Compound, Space group, Method, Remark, Result, experiment
EuTl2, P63/mmc, DFT-r2SCAN, "metallic, and in good metals electrons carry most of the heat", PBEsol Wiedemann-Franz electronic thermal conductivity κel at room temperature 13 W/m·K; K/μ 1.67; speed of longitudinal sound waves 2.55 km/s; vt 1.47 km/s; mean acoustic wave velocity 1.63 km/s; θD 156 K; theoretical minimum κL 0.32 W/m·K, -
Zr₃SiC, "Cmcm, #63", DFT-r2SCAN, "metallic, and in good metals electrons carry most of the heat", electronic thermal conductivity κe at room temperature estimated using the Wiedemann-Franz law 23 W/m·K; K/μ 1.60; speed of longitudinal sound waves 6.88 km/s; vt 4.01 km/s; mean acoustic wave velocity 4.45 km/s; θD 513 K; theoretical minimum κL 1.2 W/m·K, -
Sn3Ge, P-4m2, DFT-r2SCAN, "metallic, and in good metals electrons carry most of the heat", PBEsol+SOC carrier thermal conductivity LσT at room temperature 32 W/m·K; K/μ 1.63; speed of longitudinal sound waves 3.95 km/s; vt 2.29 km/s; mean acoustic wave velocity 2.55 km/s; θD 239 K; theoretical minimum κL 0.47 W/m·K, -
Pd₃In₇, "Im3̄m, #229", DFT-r2SCAN, "metallic, and in good metals electrons carry most of the heat", electronic thermal conductivity κe at room temperature estimated using the Wiedemann-Franz law 58 W/m·K; K/μ 1.96; speed of longitudinal sound waves 4.08 km/s; vt 2.25 km/s; mean acoustic wave velocity 2.51 km/s; θD 269 K; theoretical minimum κL 0.62 W/m·K, -
LaPt₄Ag, "F4̄3m, #216", DFT-r2SCAN, "metallic, and in good metals electrons carry most of the heat", electronic thermal conductivity κe at room temperature estimated using the Wiedemann-Franz law 19 W/m·K; K/μ 2.57; speed of longitudinal sound waves 4.10 km/s; vt 2.08 km/s; mean acoustic wave velocity 2.33 km/s; θD 262 K; theoretical minimum κL 0.66 W/m·K, -
ScIn2S4, Imma, DFT-r2SCAN, "metallic, and in good metals electrons carry most of the heat", electronic thermal conductivity κe at room temperature estimated using the Wiedemann-Franz law 4.5 W/m·K; K/μ 3.68; speed of longitudinal sound waves 4.58 km/s; vt 2.04 km/s; mean acoustic wave velocity 2.31 km/s; θD 240 K; theoretical minimum κL 0.59 W/m·K, -
TaRu₇, "P6̄m2, #187", DFT-r2SCAN, "metallic, and in good metals electrons carry most of the heat", electronic thermal conductivity κe at room temperature estimated using the Wiedemann-Franz law 31 W/m·K; K/μ 1.93; speed of longitudinal sound waves 6.34 km/s; vt 3.51 km/s; mean acoustic wave velocity 3.91 km/s; θD 483 K; theoretical minimum κL 1.3 W/m·K, -
ThSb₂, "P4/nmm, #129", r2SCAN+rVV10, "metallic, and in good metals electrons carry most of the heat", electronic thermal conductivity at room temperature from the Wiedemann–Franz law (r2SCAN) 32 W/m·K; K/μ 2.32; speed of longitudinal sound waves 3.76 km/s; vt 1.97 km/s; mean acoustic wave velocity 2.20 km/s; θD 212 K; theoretical minimum κL 0.45 W/m·K, -
BaCo₂Al₉, "P6/mmm, #191", DFT-r2SCAN, "metallic, and in good metals electrons carry most of the heat", electronic thermal conductivity κe at room temperature estimated using the Wiedemann-Franz law 51 W/m·K; K/μ 1.27; speed of longitudinal sound waves 6.85 km/s; vt 4.24 km/s; mean acoustic wave velocity 4.68 km/s; θD 535 K; theoretical minimum κL 1.3 W/m·K, "Debye temperature 474 K (calorimetric, relaxation calorimetry)"
HfVB₂, "Amm2, #38", DFT-r2SCAN, "metallic, and in good metals electrons carry most of the heat", electronic thermal conductivity κe at room temperature estimated using the Wiedemann-Franz law 45 W/m·K; K/μ 1.20; speed of longitudinal sound waves 6.98 km/s; vt 4.39 km/s; mean acoustic wave velocity 4.83 km/s; θD 647 K; theoretical minimum κL 1.8 W/m·K, -
Zr₂NiSi, "P2₁/m, #11", DFT-r2SCAN, "metallic, and in good metals electrons carry most of the heat", electronic thermal conductivity κe at room temperature estimated using the Wiedemann-Franz law 12 W/m·K; K/μ 2.16; speed of longitudinal sound waves 6.02 km/s; vt 3.22 km/s; mean acoustic wave velocity 3.60 km/s; θD 413 K; theoretical minimum κL 1.0 W/m·K, -
HoTe₃, "Cmcm, #63", r2SCAN+rVV10, "metallic, and in good metals electrons carry most of the heat", electronic thermal conductivity at room temperature from the Wiedemann–Franz law (r2SCAN) 24 W/m·K; K/μ 1.88; speed of longitudinal sound waves 3.23 km/s; vt 1.80 km/s; mean acoustic wave velocity 2.01 km/s; θD 193 K; theoretical minimum κL 0.40 W/m·K, -
Y₂AlSi₂, "Immm, #71", DFT-r2SCAN, "metallic, and in good metals electrons carry most of the heat", electronic thermal conductivity κe at room temperature estimated using the Wiedemann-Franz law 28 W/m·K; K/μ 1.45; speed of longitudinal sound waves 6.44 km/s; vt 3.86 km/s; mean acoustic wave velocity 4.27 km/s; θD 466 K; theoretical minimum κL 1.1 W/m·K, -
CaPd₂SiAs, "I4mm, #107", DFT-r2SCAN, "metallic, and in good metals electrons carry most of the heat", electronic thermal conductivity κe at room temperature estimated using the Wiedemann-Franz law 25 W/m·K; K/μ 2.96; speed of longitudinal sound waves 4.88 km/s; vt 2.36 km/s; mean acoustic wave velocity 2.65 km/s; θD 301 K; theoretical minimum κL 0.78 W/m·K, -
Pd₂AgZn, "P4/mmm, #123", DFT-r2SCAN, "metallic, and in good metals electrons carry most of the heat", electronic thermal conductivity κe at room temperature estimated using the Wiedemann-Franz law 260 W/m·K; K/μ 3.09; speed of longitudinal sound waves 4.41 km/s; vt 2.10 km/s; mean acoustic wave velocity 2.36 km/s; θD 285 K; theoretical minimum κL 0.79 W/m·K, -
SrCaPt₂Ga₄, "Amm2, #38", DFT-r2SCAN, "metallic, and in good metals electrons carry most of the heat", electronic thermal conductivity κe at room temperature estimated using the Wiedemann-Franz law 27 W/m·K; K/μ 2.03; speed of longitudinal sound waves 3.62 km/s; vt 1.97 km/s; mean acoustic wave velocity 2.20 km/s; θD 239 K; theoretical minimum κL 0.56 W/m·K, -
HfNbC₂, "R3̄m, #166", DFT-r2SCAN, "metallic, and in good metals electrons carry most of the heat", electronic thermal conductivity κe at room temperature estimated using the Wiedemann-Franz law 34 W/m·K; K/μ 1.35; speed of longitudinal sound waves 7.33 km/s; vt 4.48 km/s; mean acoustic wave velocity 4.94 km/s; θD 646 K; theoretical minimum κL 1.7 W/m·K, -
V₄InGaC₂, "P6̄m2, #187", DFT-r2SCAN, "metallic, and in good metals electrons carry most of the heat", electronic thermal conductivity κe at room temperature estimated using the Wiedemann-Franz law 26 W/m·K; K/μ 1.45; speed of longitudinal sound waves 7.05 km/s; vt 4.22 km/s; mean acoustic wave velocity 4.67 km/s; θD 599 K; theoretical minimum κL 1.6 W/m·K, -
TaW, "P2₁/m, #11", DFT-r2SCAN, "metallic, and in good metals electrons carry most of the heat", electronic thermal conductivity κe at room temperature estimated using the Wiedemann-Franz law 87 W/m·K; K/μ 3.25; speed of longitudinal sound waves 4.48 km/s; vt 2.09 km/s; mean acoustic wave velocity 2.35 km/s; θD 274 K; theoretical minimum κL 0.73 W/m·K, -
Ni₄RuAl₅, "P4/mmm, #123", DFT-r2SCAN, "metallic, and in good metals electrons carry most of the heat", electronic thermal conductivity κe at room temperature estimated using the Wiedemann-Franz law 74 W/m·K; K/μ 1.93; speed of longitudinal sound waves 6.91 km/s; vt 3.82 km/s; mean acoustic wave velocity 4.26 km/s; θD 553 K; theoretical minimum κL 1.5 W/m·K, -
MgNbPd6, P4/mmm, DFT-r2SCAN, "metallic, and in good metals electrons carry most of the heat", electronic thermal conductivity κe at room temperature estimated using the Wiedemann-Franz law 46 W/m·K; K/μ 2.20; speed of longitudinal sound waves 5.23 km/s; vt 2.78 km/s; mean acoustic wave velocity 3.11 km/s; θD 374 K; theoretical minimum κL 0.98 W/m·K, -
6R-CaSi2, R-3m, DFT-r2SCAN, "metallic, and in good metals electrons carry most of the heat", electronic thermal conductivity κe at room temperature estimated using the Wiedemann-Franz law 27 W/m·K; K/μ 1.52; speed of longitudinal sound waves 7.16 km/s; vt 4.24 km/s; mean acoustic wave velocity 4.70 km/s; θD 500 K; theoretical minimum κL 1.1 W/m·K, -
B19 VPt, "Pmma, #51", DFT-r2SCAN, "metallic, and in good metals electrons carry most of the heat", electronic thermal conductivity κe at room temperature estimated using the Wiedemann-Franz law 27 W/m·K; K/μ 1.86; speed of longitudinal sound waves 5.18 km/s; vt 2.90 km/s; mean acoustic wave velocity 3.23 km/s; θD 396 K; theoretical minimum κL 1.0 W/m·K, -
YPdZn, "P6̄2m, #189", DFT-r2SCAN, "metallic, and in good metals electrons carry most of the heat", electronic thermal conductivity κe at room temperature estimated using the Wiedemann-Franz law 13 W/m·K; K/μ 3.77; speed of longitudinal sound waves 4.19 km/s; vt 1.85 km/s; mean acoustic wave velocity 2.09 km/s; θD 232 K; theoretical minimum κL 0.61 W/m·K, -
MgRhZn, Imma, DFT-r2SCAN, "metallic, and in good metals electrons carry most of the heat", electronic thermal conductivity κe at room temperature estimated using the Wiedemann-Franz law 75 W/m·K; K/μ 2.13; speed of longitudinal sound waves 5.38 km/s; vt 2.89 km/s; mean acoustic wave velocity 3.23 km/s; θD 385 K; theoretical minimum κL 0.99 W/m·K, -
rock-salt LaTe, -, r2SCAN+rVV10, "metallic, and in good metals electrons carry most of the heat", electronic thermal conductivity at room temperature from the Wiedemann–Franz law (r2SCAN) 25 W/m·K; K/μ 2.54; speed of longitudinal sound waves 3.77 km/s; vt 1.91 km/s; mean acoustic wave velocity 2.14 km/s; θD 198 K; theoretical minimum κL 0.40 W/m·K, "Debye temperature 175 K (NaCl type, calorimetric, from specific heat at helium temperatures)"
Ni₆AlAs, "P4/mmm, #123", DFT-r2SCAN, "metallic, and in good metals electrons carry most of the heat", electronic thermal conductivity κe at room temperature estimated using the Wiedemann-Franz law 19 W/m·K; K/μ 2.26; speed of longitudinal sound waves 6.18 km/s; vt 3.26 km/s; mean acoustic wave velocity 3.65 km/s; θD 488 K; theoretical minimum κL 1.4 W/m·K, -
Ru₅Si₃, "Pbam, #55", DFT-r2SCAN, "metallic, and in good metals electrons carry most of the heat", electronic thermal conductivity κe at room temperature estimated using the Wiedemann-Franz law 9.7 W/m·K; K/μ 2.20; speed of longitudinal sound waves 6.73 km/s; vt 3.58 km/s; mean acoustic wave velocity 4.00 km/s; θD 508 K; theoretical minimum κL 1.4 W/m·K, -
TaMoZn₄, "F4̄3m, #216", DFT-r2SCAN, "metallic, and in good metals electrons carry most of the heat", electronic thermal conductivity κe at room temperature estimated using the Wiedemann-Franz law 23 W/m·K; K/μ 1.62; speed of longitudinal sound waves 5.54 km/s; vt 3.22 km/s; mean acoustic wave velocity 3.57 km/s; θD 441 K; theoretical minimum κL 1.1 W/m·K, -
SrCuAl₃, "I4mm, #107", DFT-r2SCAN, "metallic, and in good metals electrons carry most of the heat", PBEsol Wiedemann-Franz electronic thermal conductivity κel at room temperature 68 W/m·K; K/μ 1.47; speed of longitudinal sound waves 5.81 km/s; vt 3.47 km/s; mean acoustic wave velocity 3.84 km/s; θD 420 K; theoretical minimum κL 0.96 W/m·K, -
HoRhGe₂, "Immm, #71", DFT-r2SCAN, "metallic, and in good metals electrons carry most of the heat", electronic thermal conductivity κe at room temperature estimated using the Wiedemann-Franz law 20 W/m·K; K/μ 2.35; speed of longitudinal sound waves 4.61 km/s; vt 2.40 km/s; mean acoustic wave velocity 2.69 km/s; θD 302 K; theoretical minimum κL 0.75 W/m·K, -
ScSe, P63/mmc, DFT-r2SCAN, "metallic, and in good metals electrons carry most of the heat", electronic thermal conductivity κe at room temperature estimated using the Wiedemann-Franz law 11 W/m·K; K/μ 1.82; speed of longitudinal sound waves 5.54 km/s; vt 3.12 km/s; mean acoustic wave velocity 3.47 km/s; θD 378 K; theoretical minimum κL 0.88 W/m·K, -